Simulation summary

When ordered Zr0.5Ti0.5O2 (Cmmm, orthorhombic) ((100) in-plane biaxial strain of -1.6%) is calculated with GGA-PBEsol, the energy relative to the unstrained cell is 10.23 meV/atom and the mean in-plane stress, positive in tension is -9.129 GPa.

When Hf2GeO6 (Immm, orthorhombic) (with the lattice vectors of Hf2ZrO6) is calculated with GGA-PBE, the mean distance to the nearest neighbour is 2.177 Å and the mean distance from the Ge site to its 8 nearest neighbours is 2.170 Å.

When Sc2GaAl3N6 (Cm) is calculated with PET-MAD-S 1.6+D3(BJ) (machine-learned potential), the volume is 9 Å³/atom.

When PbHg2SnO5 (P3m1, trigonal) is calculated with PBE+D3(BJ), the density of states within about 0.2 eV of the Fermi level is 0.188 states/eV per atom.

We ran r2SCAN+rVV10 on YSc2N3 (P-3m1) and found that its elastic Debye temperature is 783.8 K.

We ran DFT-LDA on beta-Cr2N (P-31m) and found that its density of states within about 0.2 eV of the Fermi level is 0.983 states/eV per atom.

We ran PBE0@PBE on BaAlBO3F2 (P-62c, hexagonal) ((0001) in-plane biaxial strain of -1.5%) and found that its computed band gap is 9.1 eV. When unstrained BaAlBO3F2 (P-62c) is measured, the optical gap is 7.52 eV (UV absorption edge).

When NbSi4C5 (I-4m2) is calculated with PET-OMat-S (machine-learned potential) (remark: without LO-TO splitting), the highest zone-center phonon frequency is 843 cm-1.

We ran SevenNet-l3i5 (machine-learned potential) on TeMoO6 (P21/m, monoclinic) and found that its volume is 14 Å³/atom.

When Cs2MnSnTe4 (Fddd, orthorhombic) (uniaxial strain ε = +2.4% along [010]) is calculated with BLYP, the volume is 47 Å³/atom. Experimentally, unstrained Cs2MnSnTe4 (Fddd) has a volume of 41.67 Å³/atom (diffraction).

When ZnSnO3 (C2/m, monoclinic) (uniaxial strain ε = +1.5% along [001]) is calculated with PW91, the volume is 13 Å³/atom.

When Li2CrO2 (P-3m1, trigonal) is calculated with revTPSS (remark: doubtful: it includes the strain energy of another functional's geometry), the formation energy is -1.5 eV/atom.

When WTiO4 (Cmmm, orthorhombic) (uniaxial strain ε = +2% along [010]) is calculated with PBE+rVV10L, the density of states within about 0.2 eV of the Fermi level is 0.585 states/eV per atom.

When Mg6STe5 (Cm, monoclinic) is calculated with PET-OMat-S (machine-learned potential), the lowest optical phonon at the zone centre (negative if imaginary) is 39.09 cm⁻¹.

We ran GGA-PBE on TiVO4 (Cmmm) (+3% uniaxial strain along [001]) and found that its density of states within about 0.2 eV of the Fermi level is 0.628 states/eV per atom, its spin polarisation near the Fermi level is 99.98 %, its largest spin moment on one atom is 0.971 μB, its energy relative to the unstrained cell is 9.916 meV/atom and its uniaxial stress, positive in tension is 8.293 GPa.

When CaGa2H2 (P-3m1, trigonal) (with the lattice vectors of BaGa2H2) is calculated with LAK, the density of states within about 0.2 eV of the Fermi level is 0.041 states/eV per atom.

When rock-salt AgCl (Fm-3m, cubic) is calculated with GLLB-SC, the computed smallest direct gap is 4.160 eV. In the lab, it shows a smallest direct gap of 5.15 eV.

We ran GGA-PBE on NiSi (Fm-3m, cubic) (remark: doubtful: it includes the strain energy of another functional's geometry) and found that its energy relative to the P213 structure is 414.6 meV/atom.

We ran GGA-PBE on rhombohedral LaFeO3 (R-3c) (spins alternating (0001) planes) and found that its density is 6.507 g/cm³ and its mean distance to the nearest neighbour is 2.098 Å. When LaFeO3 (orthorhombic perovskite, Pbnm setting, Pnma) is measured, the density is 6.656 g/cm³ (X-ray density).

We ran r²SCAN on GeSi2 (P-3m1, trigonal) (-3.6% biaxial (0001) strain at constant perpendicular cell length) and found that its energy relative to the unstrained cell is 42.47 meV/atom and its mean in-plane stress, positive in tension is -9.731 GPa.

When defect chalcopyrite MnGa2S4 (AFM, alternating (110) planes) is calculated with GGA-PBE, the computed band gap is 1.4 eV. When MnGa2S4 (I-4) is measured, the band gap is 3.75 eV (single crystal, along c, spectroscopic ellipsometry).

When K2MnPI (Ima2, orthorhombic) (FM) is calculated with GGA-PBE, the largest spin moment on one atom is 3.963 μB.

We ran GGA-PBEsol on PbSnSeTe (P4/mmm, tetragonal) and found that its volume is 30 Å³/atom.

We ran GGA-PBE on diamond-structure Pb (Fd-3m, cubic) and found that its density of states within about 0.2 eV of the Fermi level is 0.307 states/eV per atom and its mean Fermi velocity is 7.663 10⁵ m/s.